First-principles data

Within HSE06@PBE, monoclinic Pt2Sn2S7Se (space group Cm, monoclinic) is found to have a calculated band gap of 1.57 eV. Within DFT (PBE), brookite TiO2 (space group Pbca) (remark: doubtful: it includes the strain energy of another functional's geometry) is found to have a ΔHf of -3.00 eV per atom. As measured, it has a formation enthalpy of -941.8 kJ/mol, or -3.254 eV/atom (brookite, 298 K). Within PBE+D3(BJ), Au2WS4 (space group P-42m) (-1.5% uniaxial strain along [110]) is found to have a calculated smallest direct gap of 0.928 eV. BaCrSb2 (space group I4/mmm) was studied in r2SCAN meta-GGA, where its magnetization M equals 0.00 Bohr magnetons per atom. hexagonal ZrHfN2 (space group P-6m2, hexagonal) was studied in DFT (PBEsol), where its unit-cell parameter a equals 3.082 Å, its cell length c equals 5.774 Å, its mass density equals 10.41 g/cm^3 and its mean NN distance equals 2.281 Å. Within GW (G0W0@PBE), tetragonal HfAl2SrO6 (space group P4/mmm, tetragonal) is found to have a calculated band gap of 3.64 eV. Within WC, B1 HoN (remark: doubtful) is found to have an electronic DOS in a window of about ±0.2 eV centered on the Fermi energy of 2.487 states/eV per atom and a spin polarisation near the Fermi level of -96.96 %. Within DFT (PBE), orthorhombic ZrO2 (space group Pca2_1, orthorhombic) is found to have a unit-cell parameter a of 5.324 Å, a lattice constant b of 5.102 Å, a cell length c of 5.130 Å, a mass density of 5.874 g/cm^3, a mean NN distance of 2.077 Å and a minimum first-shell distance around O of 2.047 Å. Experiment gives it a = 5.26, b = 5.068, c = 5.077 Å (diffraction, on the paper's own axes). Experiment gives ZrO2 (phase not stated) a density of 5.82 g/cm³ (300 K). rhombohedral GeSi3O8 (space group R3m, rhombohedral) was studied in DFT (PBEsol), where its unit-cell parameter a equals 5.337 Å, its cell length c equals 26.24 Å, its mass density equals 2.192 g/cm^3 and its mean NN distance equals 1.616 Å. tetragonal Pb3S2Se (space group I4/mmm, tetragonal) (+2.4% (001) biaxial strain) was studied in DFT (PBEsol), where its average electron effective mass equals 0.15 mₑ. Within DFT (PBE), AgCuAl2 (space group R3m) (+2% biaxial strain in the (11-20) plane, other dimensions held) (remark: doubtful) is found to have an average band velocity magnitude at EF of 8.095 10⁵ m/s. tetragonal TiPbO3 (space group P4mm, tetragonal) (+1.5% (001) biaxial strain) was studied in DFT (PBEsol), where its strain energy equals 3.043 meV per atom and its avg. in-plane stress (+ = tension) equals 2.735 GPa. Within SevenNet-0 (machine-learned potential), trigonal SnSiGe2 (space group P3m1, trigonal) (ordering with P3m1 symmetry, 33% of pairs unlike) is found to have a ΔHf of 0.06 eV per atom. Within PBE0@PBE, a sheet of CdI2 is found to have a calculated band gap of 4.16 eV. trigonal CuSbCl2I2 (space group P3m1, trigonal) was studied in PBE+D3(BJ), where its electronic DOS in a window of about ±0.2 eV centered on the Fermi energy equals 0.657 states/eV per atom. tetragonal CaSrPBr (space group P4/mmm, tetragonal) was studied in WC, where its ΔHf equals -1.60 eV per atom.